{"compound": "ZnSn₃O₄", "space_group": "I4mm", "system": "[001] axis strained uniaxially by -1%", "method": "r2SCAN+D3(BJ)", "electron effective mass m* [m_e]": 0.32}
{"compound": "PbSnO₃", "space_group": "P4mm", "method": "GW (G₀W₀@LDA)", "calculated minimum vertical band gap [eV]": 3.780, "expt.": "PbSnO3 (Fd-3m): band gap 2.8 eV (powder, UV-vis diffuse reflectance)"}
{"compound": "δ-TaN", "method": "DFT (PBEsol)", "remark": "doubtful", "mean density of states in a window of roughly ±0.2 eV centred on E_F [states/eV per atom]": 0.366}
{"compound": "MnFeNi₆", "space_group": "P4/mmm", "system": "(001) in-plane biaxial strain of +1%", "method": "DFT (PBEsol)", "magnetization M [Bohr magnetons per atom]": 1.23}